[HSE06] tetragonal Na₃TaSe₄ (I4̄2m, no. 121) (remark: doubtful): harmonic mean of the directional hole effective masses = 3.032 m0
[PBEsol] Al2B3N5 (R3m), at 20 GPa (remark: without LO-TO splitting): highest-frequency Γ mode without LO–TO splitting = 1272 1/cm
[LDA] monoclinic GeAs (C2/m, no. 12): electronic density of states near the Fermi level (within about 0.4 eV) = 0.084 states/eV per atom
[MACE-MPA-0 (machine-learned potential)] cubic LuCo₄Au (F4̄3m, no. 216): K_0 = 138 GPa
[HSE06] tetragonal BaCuZn₃ (I4mm, no. 107): formation energy from the elements = -0.11 eV/atom
[rigid-ion Morse (force field)] cubic Li₂O (Fm3̄m, no. 225), -1% uniaxial strain along [001]: volume = 8.2 Å³/atom [measured: unstrained Li2O (Fm-3m): volume 8.22 Å³/atom (diffraction)]
[SevenNet-0 (machine-learned potential)] V6Pd2CuAu (Amm2): lowest optical-branch frequency at the BZ center (negative for an imaginary mode) = 52.95 1/cm
[r2SCAN+rVV10] CoBa2I6 (C2/m) (remark: without LO-TO splitting): highest-frequency Γ mode without LO–TO splitting = 224 1/cm
[r²SCAN] tetragonal MoAlN₂ (I4₁/amd, no. 141): formation energy from the elements = -0.68 eV/atom
[HSE06] MgZnPb2As4 (I-4): volume = 27.8 Å³/atom
[PBEsol+SOC] cubic CdSe (Fm3̄m, no. 225), +1.2% biaxial strain in the (110) plane: electronic density of states near the Fermi level (within about 0.2 eV) = 0.318 states/eV per atom, Fermi-surface average of v_F = 3.862 10⁵ m/s
[MS-PBEl] CdTe: calculated energy gap = 0.87 eV [measured: band gap 1.44 eV (β, 300 K)]
[PBE0] trigonal PbInFeF₆ (P3m1, no. 156): lowest optical-branch frequency at the BZ center (negative for an imaginary mode) = -36.03 1/cm
[r²SCAN] tetragonal Cs₂PoBrCl₅ (I4mm, no. 107), +3% biaxial strain in the (100) plane: volume = 36.1 Å³/atom
[PBEsol] K2Pt3Te4 (Fmmm) (remark: doubtful): static dielectric constant = 17.2
[r²SCAN] rhombohedral AgAlSe₂ (R3̄m, no. 166): lowest optical-branch frequency at the BZ center (negative for an imaginary mode) = 50.22 1/cm, mean high-frequency relative permittivity = 7.056, mean long-wavelength refractive index = 2.656 [measured: AgAlSe2 (chalcopyrite, I-42d): refractive index 2.47]
[HSE06] tetragonal AgTaF₆ (P4₂/mcm, no. 132): calculated minimum direct band gap = 5.472 eV
[HSEsol] Mn2AlGe (I4mm): calculated energy gap = 0.00 eV
[HSE06] high-temperature hexagonal BaAl₂O₄, +1.5% uniaxial strain along [1-100]: mean ε_trans = -0.398 %
[MS1] merenskyite (PdTe₂), +1% uniaxial strain along [11-20]: electronic density of states near the Fermi level (within about 0.2 eV) = 0.463 states/eV per atom, Fermi-surface average of v_F = 6.695 10⁵ m/s, strain energy per atom = 0.639 meV/atom, uniaxial tensile stress (negative in compression) = 0.901 GPa
[HSE06] tetragonal ordered CdS₀.₂₅Se₀.₂₅Te₀.₅ (P4̄2m, no. 111): calculated energy gap = 1.36 eV
[r2SCAN+D3(BJ)] Al3GaTe2SeS (Cm): average distance from Al to its 4 nearest neighbors = 2.522 Å
[rMS-RPBEl] post-perovskite MgGeO3 (Cmcm): calculated minimum direct band gap = 2.973 eV [measured: MgGeO3 (Pbca): optical gap 5.68 eV (polycrystal, 295 K, diffuse reflectance)]
[HSE12] tetragonal AgGaSe₂ (P4̄m2, no. 115), +1.6% uniaxial strain along [110]: calculated energy gap = 1.22 eV [measured: unstrained AgGaSe2 (I-42d): band gap 1.83 eV (direct)]